Rb2Sb2Se3S [P1]
functional: r²SCAN+rVV10
bulk modulus: 16 GPa

Y4PdAg3 [Pmm2]
functional: r²SCAN
bulk modulus: 72 GPa

Pu2C3 [I-43d]
functional: r²SCAN
bulk modulus: 115 GPa

Sr5AuZn2 [I4/mcm]
functional: r²SCAN
bulk modulus: 25 GPa

NiRhPdPt [I-4m2]
functional: r²SCAN
bulk modulus: 222 GPa

AuGe3Te4 [Amm2]
functional: r²SCAN+rVV10
bulk modulus: 59 GPa

Ag3Ga8 [Pm-3m]
functional: r²SCAN
bulk modulus: 67 GPa

C6H4N6O8Pb3 [C2/c]
functional: r²SCAN+rVV10
bulk modulus: 36 GPa

CaV2O6 [P-31m]
functional: r²SCAN
bulk modulus: 122 GPa
experiment: CaV2O6 (C2/m): bulk modulus 49.1 GPa (powder, high-pressure synchrotron X-ray diffraction)

Zr3PtAu2Al3 [P-62m]
functional: r²SCAN
bulk modulus: 152 GPa

Ti3VSb2(PO4)6 [R3]
functional: r²SCAN+U
bulk modulus: 72 GPa

BiCo2F9 [C2]
functional: r²SCAN+U
bulk modulus: 24 GPa

C12H14Cl4N4O2Pt [P-1]
functional: r²SCAN+rVV10
bulk modulus: 19 GPa

tolbachite (CuCl2) [C2/m]
functional: r²SCAN+rVV10
bulk modulus: 23 GPa

Zr2Ta3Mo [R-3m]
functional: r²SCAN
bulk modulus: 168 GPa

Mg3Ag2Ga9 [Immm]
functional: r²SCAN
bulk modulus: 67 GPa

C14 Laves phase KAg2
functional: r²SCAN
bulk modulus: 38 GPa

Nb4Ru5Zn [P4/mmm]
functional: r²SCAN
bulk modulus: 231 GPa

CaAl2Sb2O7 [R32]
functional: r²SCAN
bulk modulus: 68 GPa

LaPdZnGe2 [I-4m2]
functional: r²SCAN
bulk modulus: 101 GPa

V3Rh5 [Amm2]
functional: r²SCAN
bulk modulus: 253 GPa

monoclinic CoAs2
functional: r²SCAN
bulk modulus: 142 GPa

Rb2WS4 [Pnma]
functional: r²SCAN+rVV10
bulk modulus: 19 GPa

SrNiCu2Ga4 [R-3m]
functional: r²SCAN
bulk modulus: 79 GPa